MgTi₂O₄ in P4₁ | r²SCAN+U | atomic volume 11 Å3/atom
Ag3SbTe4 in I-42m | r²SCAN+rVV10 | atomic volume 33 Å3/atom
YPd₂Al₃ in P6/mmm | r²SCAN | atomic volume 17 Å3/atom
LaIrP in I4₁md | r²SCAN | atomic volume 21 Å3/atom
KCuTe in P6₃/mmc | r²SCAN | atomic volume 29 Å3/atom; vs lab value: volume = 28.57 Å³/atom (diffraction)
BaPd₂Al₅ in Immm | r²SCAN | atomic volume 20 Å3/atom
Hf₂AlGe₃ in Amm2 | r²SCAN | atomic volume 18 Å3/atom
LuNi₂ Laves phase in Fd-3m | r²SCAN | atomic volume 14 Å3/atom; vs lab value: volume = 14.69 Å³/atom (diffraction)
L1₂-ordered Pt₃Ag | r²SCAN | atomic volume 16 Å3/atom; vs lab value: volume = 14.83 Å³/atom (diffraction)
FeCr(PO4)2 in P21/m | r²SCAN+U | atomic volume 11 Å3/atom
Ta₃Pd₂ in I4/mmm | r²SCAN+rVV10 | atomic volume 17 Å3/atom
KTbPdO₃ in C2/m | HSE06 | atomic volume 15 Å3/atom
K₂Zn₃Se₄ in Ibam | r²SCAN | atomic volume 26 Å3/atom
LN-type zinc metatitanate | r²SCANh | atomic volume 10 Å3/atom
YOs2SiC in Cmcm | r²SCAN | atomic volume 15 Å3/atom
niobium tin carbide MAX phase | r²SCAN | atomic volume 16 Å3/atom